CaInBr3(110) surface [Cmcm], 8.0 Å thick layer by r²SCAN => surface energy per unit area 0.3 J m⁻²
Bi2OS2 [C2/m], 2D sheet, 1L nanosheet by HSE06+D3 => E_vac − E_CBM 3.1 eV
HfIr2Zn [Fm-3m] by PBEsol (remark: doubtful) => D(E) averaged from about 0.4 eV below to about 0.4 eV above EF 0.166 states/eV per atom
Cd2Hg2Se3Te [P3m1] by r²SCAN50 => calculated largest energy gap near the Fermi level 2.364 eV, calculated energy gap between occupied and unoccupied states 2.364 eV
ordered Ta0.5Nb0.5N [P3m1], Ti_Nb defect (site 4 of 4), with 25% titanium by HSE06 => D(E) averaged from about 0.4 eV below to about 0.4 eV above EF 0.171 states/eV per atom
SrAg2Te2(100) surface [I4/mmm], 8.4 Å thick layer by HLE17 => calculated electronic band gap 1.1 eV
YAuSi [P63mc] by PBEsol => volume per atom 20 Å³ per atom [experimental value: volume = 20.03 Å³/atom (diffraction)]
Sr3NBi(11-20) surface [P63/mmc], 14.5 Å thick layer by N12 => WF 2.1 eV
Fe2Pd8Au, (001) thin film, thickness: approx. 12 Å, indexing: ordered cell, substitution: Cu for outermost Pd by HSE12s => D(E) averaged from about 0.2 eV below to about 0.2 eV above EF 0.269 states/eV per atom, spin polarization P close to the Fermi level -25.30 %, highest spin magnetic moment among all atomic sites 4.002 μ_B
InGa2TeSe2 [Cm], 2D sheet, 2-layer slab by HSE06+D3(BJ) (remark: doubtful) => E_vac − E_CBM 3.7 eV
VRh8(110) surface [I4/mmm], 11.3 Å thick layer by PBEsol => surface energy per unit area 2.7 J m⁻²
TiRh7 [Fm-3m], neutral Ti vacancy, 32-atom cell by HSE12 => D(E) averaged from about 0.4 eV below to about 0.4 eV above EF 0.680 states/eV per atom
Zr2AuC [P63/mmc], neutral Zr vacancy, 32-atom cell by r²SCAN => mean radial displacement of the defect's first coordination shell (positive outward) 0.133 Å, displacement d_max of the most displaced host atom 0.159 Å
CrAs2(100) surface [C2/m], 15.3 Å thick layer by PBEsol => WF 4.6 eV
ordered GaP0.8Sb0.2(100) surface [I-4], 17.6 Å thick layer by HSE12s+SOC => ionization potential (IP) 5.0 eV
MnP-type PtGe(110) surface, 9.4 Å thick layer by r²SCAN => average nearest-neighbour interatomic distance 2.457 Å, slab thickness between the outermost nuclei 8.637 Å, shortest interatomic contact 2.395 Å
B2 RuAl [Pm-3m], Sn substituting for Ru, 1 in 16 by mBEEF => D(E) averaged from about 0.4 eV below to about 0.4 eV above EF 0.574 states/eV per atom
alpha-B [R-3m], Be substituting for B (6-fold site), 8.33% Be by r²SCAN => total magnetic moment per cell 0.959 μ_B, highest spin magnetic moment among all atomic sites 0.247 μ_B
AlCl3 [R-3], neutral V_Cl defect, periodic cell with 32 atoms by HSE06+D3(BJ) => calculated largest energy gap near the Fermi level 3.297 eV, calculated energy gap between occupied and unoccupied states 2.057 eV, total magnetic moment per cell 1 μ_B, highest spin magnetic moment among all atomic sites 0.089 μ_B
Ba2NiP [R3m], neutral Ni_P defect, 28-atom cell, chemical potentials of the pure elements by HSE06 (remark: doubtful: it includes the strain energy of another functional's geometry) => formation energy 3.0 eV
EuTl3(111) surface [Pm-3m], 8.2 Å thick layer by PBEsol => WF 3.5 eV
LaYIrGa [Amm2], (010) surface, 10.4 Å film by HISS (remark: doubtful: it includes the strain energy of another functional's geometry) => surface energy per unit area 1.0 J m⁻²
MgLaNi2P2 [P-3m1], (11-20) surface, 7.9 Å film by r²SCAN+rVV10 => D(E) averaged from about 0.2 eV below to about 0.2 eV above EF 0.576 states/eV per atom
Ta2Mo5(101) surface [I4/mmm], 9.4 Å thick layer by r²SCAN => WF 3.7 eV